Calculated properties

orthorhombic nickel monosilicide (Pnma)
functional: DFT (r2SCAN)
cohesion energy: 5.14 eV/atom

C15 Laves phase CeIr₂
functional: DFT (r2SCAN)
formation enthalpy: -0.83 eV/atom

Cs2AgBiCl6 double perovskite (Fm-3m)
functional: HSEsol
calculated smallest direct gap: 3.78 eV

Ge₃Lu₅ (P6₃/mcm)
functional: DFT (PBE)
a: 8.293 Å
c-axis lattice parameter: 6.217 Å
lab value: a = 8.24, c = 6.17 Å (hexagonal)

cubic ceria
functional: HSE06+D3
calculated smallest direct gap: 3.87 eV
lab value: smallest direct gap 3.27 eV (cubic fluorite, powder, UV-vis absorption)

smithsonite (zinc carbonate) (R3̄c)
functional: AM05
mean atomic volume: 9.4 Å3/atom
lab value: volume 9.39 Å³/atom (diffraction)

Sn₃Zr₅ (P6₃/mcm)
functional: vdW-DF3-opt2
mean atomic volume: 22.4 Å3/atom

chalcopyrite cadmium tin arsenide
functional: r2SCAN0
bulk modulus B: 61 GPa

BaB6 (Pm-3m)
functional: DFT (r2SCAN)
a: 4.268 Å
lab value: a = 4.268 Å (cubic hexaboride)

Pb₅Ge₃O₁₁ (lead germanate) (P3)
functional: rVV10
G (polycrystalline average): 22.7 GPa
Young's modulus (isotropic average): 57.6 GPa
isotropic Poisson's ratio: 0.271
stiffness matrix element C11: 70.3 GPa
stiffness matrix element C12: 27.7 GPa
stiffness matrix element C13: 22.0 GPa
lab value: shear modulus 23.82 GPa (trigonal, single crystal, 298 K, Hill average of single-crystal constants, adiabatic, ultrasonic pulse), Poisson's ratio 0.248 (trigonal, single crystal, 298 K, Hill average of single-crystal constants, adiabatic, resonance), C11 68 GPa (298 K, ultrasonic), C12 25.7 GPa (298 K, ultrasonic), C13 18.9 GPa (298 K, ultrasonic)

LiF (lithium fluoride), on the r2SCAN structure
functional: RPA
formation enthalpy: -3.16 eV/atom
lab value: formation enthalpy -144.7 kcal/mol (298 K)

α-titanium aluminum carbide 312
functional: vdW-DF2
a: 3.131 Å
c-axis lattice parameter: 18.831 Å
lab value: a = 3.07, c = 18.58 Å (polycrystal)

L12 scandium trialuminide
functional: r2SCAN, Reuss's bound at 300 K
bulk modulus B: 90 GPa
lab value: bulk modulus 99 GPa (L1_2, 298 K)

Cs₂CuCl₄ (cesium tetrachlorocuprate) (Pnma)
functional: DFT (PBE)
Cu spin moment: 0.51 μB

tetragonal potassium azide (I4/mcm)
functional: HSEsol
a: 6.051 Å
c-axis lattice parameter: 7.026 Å
lab value: a = 6.119, c = 7.101 Å (diffraction)

InPd₂Ti (Fm3̄m)
functional: vdW-DF3-opt2
magnetic moment: 0.00 μB/atom

diamond-cubic Ge (Fd-3m), on the r2SCAN structure
functional: CAM-B3LYP
calculated energy gap: 2.73 eV

Heusler Ru2HfSn (Fm-3m)
functional: vdW-DF3-opt2
mean atomic volume: 16.4 Å3/atom

rutile zinc fluoride
functional: revTPSS
a: 4.753 Å
c-axis lattice parameter: 3.146 Å
lab value: a = 4.703, c = 3.134 Å (296 K)

Heusler Fe₂MnSi, on the r2SCAN structure
functional: RPA
cohesion energy: 4.05 eV/atom

KNb₃O₈ (potassium triniobate) (Cmcm)
functional: DFT (PBEsol)
formation enthalpy: -2.68 eV/atom

half-Heusler BiErPd
functional: BLYP
G (polycrystalline average): 30.8 GPa
Young's modulus (isotropic average): 80.6 GPa
isotropic Poisson's ratio: 0.310
stiffness matrix element C11: 106 GPa
stiffness matrix element C12: 52.7 GPa
stiffness matrix element C13: 52.7 GPa
lab value: Young's modulus 110 GPa (half-Heusler, polycrystal, PEM)

γ-germanium nitride (Fd3̄m)
functional: DFT (r2SCAN)
a: 8.232 Å
lab value: a = 8.213 Å (powder, X-ray diffraction)

wurtzite BeO (P63mc)
functional: LAK
bulk modulus B: 220 GPa
lab value: bulk modulus 212 GPa (bromellite, wurtzite, assuming K' = 4)

rhombohedral boron carbide
functional: DFT (r2SCAN)
isotropic Poisson's ratio: 0.181
stiffness matrix element C12: 111 GPa
stiffness matrix element C13: 70.9 GPa
stiffness matrix element C66: 206 GPa
lab value: Poisson's ratio 0.1723 (polycrystal, from ultrasonic wave speeds)

Eu₃In₂P₄ (Pnnm)
functional: r2SCAN+D3
Eu spin moment: 6.80 μB

Ag2Mo2O7 (P-1)
functional: r2SCANh
a: 6.052 Å
b-axis lattice constant: 7.535 Å
c-axis lattice parameter: 7.683 Å
α: 111.30 °
angle β between lattice vectors a and c: 92.69 °
lattice angle γ: 113.00 °
lab value: a = 6.097, b = 7.507, c = 7.678 Å (295 K, powder XRD, on the paper's own axes)

orthorhombic OsB2 (Pmmn)
functional: HSEsol
a: 2.841 Å
b-axis lattice constant: 4.651 Å
c-axis lattice parameter: 4.052 Å
lab value: a = 2.872, b = 4.684, c = 4.096 Å (diffraction, on the paper's own axes)

Ga2Sn2S5 (Pna21)
functional: OFR2
a: 12.373 Å
b-axis lattice constant: 6.235 Å
c-axis lattice parameter: 10.845 Å
lab value: a = 12.41, b = 6.22, c = 10.88 Å (diffraction, on the paper's own axes)

CsInTe₂ (C2/c)
functional: revTPSS
formation enthalpy: -0.76 eV/atom

Tl2TeI6 (P21/c)
functional: r2SCANh
calculated smallest direct gap: 2.43 eV
lab value: optical gap 1.47 eV (optical)

GaP (gallium phosphide)
functional: PET-MAD, Reuss's bound at 300 K, on a structure that the potential relaxed and DFT didn't
bulk modulus B: 76 GPa
lab value: bulk modulus 88.7 GPa